Calculated properties

Formula  Space group  System  experiment  Functional  Remark  Result
tetragonal Cu<sub>4</sub>TiS<sub>4</sub>  I-42m  -  -  PBEsol  -  heat of formation -0.65 eV per atom
rhombohedral LaLuCO(11-20) surface  R3m  3.6 Å film  -  PBEsol  -  average nearest-neighbor distance 2.172 Å; film thickness (nucleus to nucleus) 1.956 Å; separation of the closest pair of atoms 2.097 Å
rhombohedral HfZrTa<sub>2</sub>Nb<sub>2</sub>V<sub>2</sub>C<sub>8</sub>  R3m  -  -  PBEsol  doubtful: the cell and its end members may not have kept one structure  mixing enthalpy with respect to R3m ZrTaNbVC<sub>4</sub> and R3m HfTaNbVC<sub>4</sub> 0.113 meV atom⁻¹
LaYSc2O6  I-42m  -  -  PBEsol  -  length of lattice vector a 5.591 Å; unit-cell edge length c 8.009 Å; crystallographic density D<sub>x</sub> 5.487 g/cc; average nearest-neighbor distance 2.115 Å; mean interatomic distance between scandium and its 6 nearest neighbouring atoms 2.054 Å
Li2AuAlAs2  R3m, No. 160  neutral Au-on-Al antisite (Au_Al), 24-atom cell  -  r2SCAN  -  density of states within about 0.4 eV of the Fermi energy 0.172 states/eV per atom
hexagonal PbS(11-20) surface  P6<sub>3</sub>mc  8.2 Å film  PbS (Fm-3m): ionisation energy = 5 eV (photoemission threshold)  LAK  -  valence band maximum below the vacuum level 4.78 eV
cotunnite (PbCl<sub>2</sub>)  -  (010) surface plane, 6.7 Å film  -  LDA  -  valence band maximum below the vacuum level 7.50 eV
tetragonal CuCr<sub>2</sub>Se<sub>4</sub>  I4<sub>1</sub>/amd  Co<sub>Cr</sub>, 1 in 8  -  LDA  -  density of states within about 0.4 eV of the Fermi energy 0.395 states/eV per atom; spin polarization P close to the Fermi level 52.49 %; total magnetic moment per cell 17.42 μB; max. atomic spin moment m<sub>s</sub> 2.494 μB
rhombohedral MgZnTe<sub>2</sub>  R3m  -  -  PBEsol  -  length of lattice vector a 4.406 Å; unit-cell edge length c 21.84 Å; crystallographic density D<sub>x</sub> 4.678 g/cc; average nearest-neighbor distance 2.671 Å; separation of the closest pair of atoms 2.632 Å
ferroelectric LiNbO<sub>3</sub>  R3c  -  volume = 10.55 Å³/atom (diffraction)  PBEsol  -  mean atomic volume 10.5 Å3/atom
EuY2Se4  I-42d  Ca substituting for Y, 1 in 8  -  PBE  -  energy of substitution 0.10 eV
InSbSeTe2  R3m  sheet, 3 layers  -  PBE+D3(BJ)  -  cleaving energy 0.50 J/m²
trigonal Mg<sub>2</sub>SSe  P3m1  -  -  PBE  -  mean atomic volume 24.9 Å3/atom
monoclinic Nb<sub>6</sub>C<sub>5</sub>  -  -  -  PBE  -  density of states within about 0.4 eV of the Fermi energy 0.345 states/eV per atom
YRu3B2  P6/mmm  P substituting for B, 8.33% P  -  PBEsol  -  density of states within about 0.4 eV of the Fermi energy 0.607 states/eV per atom
orthorhombic YHf<sub>2</sub>Zr  Pmm2  W<sub>Hf</sub> (next to 6 Hf, 2 Y and 4 Zr), 25% W  -  PBE  -  density of states within about 0.4 eV of the Fermi energy 1.195 states/eV per atom
cubic YPdGe(110) surface  F-43m  6.8 Å film  -  PBE  -  average nearest-neighbor distance 2.656 Å; film thickness (nucleus to nucleus) 4.535 Å; separation of the closest pair of atoms 2.614 Å
hexagonal ZrOs<sub>2</sub>(10-10) surface  P6<sub>3</sub>/mmc  9.0 Å film  -  r2SCAN  -  surface energy σ 2.89 J/m²
monoclinic Sc<sub>2</sub>InN<sub>3</sub>  C2/m  -  -  PBE  -  theoretical largest eigenvalue gap in the neighborhood of the Fermi level 1.099 eV; theoretical E<sub>LUMO</sub> − E<sub>HOMO</sub> 1.099 eV
rhombohedral Sb<sub>2</sub>Te<sub>3</sub>  R-3m  2D sheet, 1 layer  -  PBE+D4  -  valence band maximum below the vacuum level 4.90 eV
trigonal Zn<sub>2</sub>SeTe(11-20) surface  P3m1  4.1 Å film  -  PBE  -  valence band maximum below the vacuum level 5.75 eV
orthorhombic K<sub>2</sub>SbNbO<sub>6</sub>  Pmm2  neutral V<sub>Sb</sub>, 40-atom cell, from the pure elements  -  LDA  doubtful: it includes the strain energy of another functional's geometry  formation energy 11.38 eV
CuH  P63mc  (10-10) surface, 4.9 Å film  -  PBE  -  electron affinity 4.03 eV
orthorhombic Pd<sub>2</sub>GeSi(010) surface  Pmc2<sub>1</sub>  12.6 Å film  -  MACE-MPA-0 (machine-learned potential)  -  surface energy σ 1.37 J/m²
monoclinic Sr<sub>3</sub>Zn<sub>4</sub>Sb<sub>4</sub>  C2/m  neutral V<sub>Sr</sub> (17-fold site), 33-atom cell  -  PBEsol  -  average outward displacement of the defect's nearest neighbors -0.070 Å; maximum host-atom displacement 0.361 Å
rhombohedral Ga<sub>3</sub>Al<sub>2</sub>P<sub>2</sub>As<sub>3</sub>  R3m  -  -  PBE+D3(BJ)  -  theoretical band-gap energy 0.88 eV
AlB2  P6/mmm  -  formation enthalpy = -67 kJ/mol (hexagonal)  PBE  doubtful: it includes the strain energy of another functional's geometry  heat of formation -0.07 eV per atom
cubic antiperovskite Ca3GeO  Pm-3m  -  -  PBE  -  bulk modulus K 57 GPa
CsTlP2S6  Imm2  (100) surface, 14.2 Å film  -  PBE  -  electron affinity 3.83 eV
ZrSnS4  Imma  neutral Sn-on-S antisite (next to 2 Sn and 1 Zr), 24-atom cell  -  r2SCAN  -  theoretical largest eigenvalue gap in the neighborhood of the Fermi level 0.760 eV; theoretical E<sub>LUMO</sub> − E<sub>HOMO</sub> 0.760 eV
r-BN  -  -  BN (F-43m): volume = 5.91 Å³/atom (diffraction)  r2SCAN+rVV10  -  mean atomic volume 8.8 Å3/atom
hcp Co(0001) surface  P6<sub>3</sub>/mmc  9.9 Å film  -  PBEsol  -  density of states within about 0.2 eV of the Fermi energy 0.948 states/eV per atom; spin polarization P close to the Fermi level -67.32 %; max. atomic spin moment m<sub>s</sub> 1.698 μB